{"formula": "TbFe2Al", "sg": "P-3m1, trigonal", "xc": "r2SCAN meta-GGA", "remark": "4f moments left out", "maximum local magnetic moment [μB]": 2.69, "volume magnetization μ_0M [T]": 0.75, "absolute spin polarisation at the Fermi level [%]": 28, "energy of the lowest non-ferromagnetic order relative to the ferromagnetic state [meV per magnetic atom]": 11}
{"formula": "CaAgF4", "sg": "I4/mcm, tetragonal", "xc": "r2SCAN meta-GGA", "maximum local magnetic moment [μB]": 0.58, "volume magnetization μ_0M [T]": 0.00, "energy of the lowest non-ferromagnetic order relative to the ferromagnetic state [meV per magnetic atom]": -4}
{"formula": "Mn3Ni9Ga4", "sg": "P4/mmm, tetragonal", "xc": "r2SCAN meta-GGA", "maximum local magnetic moment [μB]": 3.62, "volume magnetization μ_0M [T]": 0.95, "absolute spin polarisation at the Fermi level [%]": 0.00, "energy of the lowest non-ferromagnetic order relative to the ferromagnetic state [meV per magnetic atom]": 24}
{"formula": "Mn6Si2B", "sg": "P-62m", "xc": "r2SCAN meta-GGA", "maximum local magnetic moment [μB]": 3.04, "volume magnetization μ_0M [T]": 1.91, "absolute spin polarisation at the Fermi level [%]": 0.00, "energy of the lowest non-ferromagnetic order relative to the ferromagnetic state [meV per magnetic atom]": 31}
{"formula": "double perovskite LiLa2OsO6", "xc": "r2SCAN meta-GGA", "maximum local magnetic moment [μB]": 1.33, "volume magnetization μ_0M [T]": 0.00, "energy of the lowest non-ferromagnetic order relative to the ferromagnetic state [meV per magnetic atom]": -22, "measured": "ordered moment 1.81 μB (powder, for Os, 3.5 K, neutron diffraction)"}
{"formula": "Cs2TcF6", "sg": "P-3m1", "xc": "r2SCAN meta-GGA", "maximum local magnetic moment [μB]": 1.73, "volume magnetization μ_0M [T]": 0.00, "energy of the lowest non-ferromagnetic order relative to the ferromagnetic state [meV per magnetic atom]": -1}
{"formula": "K2Cu3Ge4SiO14", "sg": "P-1, triclinic", "xc": "r2SCAN+U", "maximum local magnetic moment [μB]": 0.71, "volume magnetization μ_0M [T]": 0.00, "energy of the lowest non-ferromagnetic order relative to the ferromagnetic state [meV per magnetic atom]": -1}
{"formula": "Ba3Ir2O9", "sg": "R-3m, rhombohedral", "xc": "r2SCAN meta-GGA", "maximum local magnetic moment [μB]": 0.92, "volume magnetization μ_0M [T]": 0.00, "energy of the lowest non-ferromagnetic order relative to the ferromagnetic state [meV per magnetic atom]": -139}